First-principles data

compound; symmetry; theory; result; measured
Aurivillius-phase strontium bismuth tantalum oxide; Cmc2_1; r2SCAN+rVV10; cell volume per atom 13.6 A^3/atom; volume = 13.63 Å³/atom (diffraction)
B2 GaCo; Pm-3m; DFT (r2SCAN); "density ρ 9.17 g/cm3; signed distance to the hull of all other phases (positive above) -10 meV per atom; cohesion energy 3.97 eV atom⁻¹; density of states at the Fermi level 0.31 per eV per atom"; -